DFT results

Calculations on potassium indium selenide (KInSe2) in I-4m2 (on the lattice of KInS2) with hybrid DFT (HSE06) yield a theoretical Eg (direct) of 2.443 eV. When KInSe2 (C2/c) is measured, the optical gap is 2.71 eV (at an unstated temperature, from a Tauc plot of absorption, on a film).
With rev-vdW-DF2, we obtain for strontium lead sulfide (Sr2PbS4) in P21/m a theoretical Eg (direct) of 1.074 eV.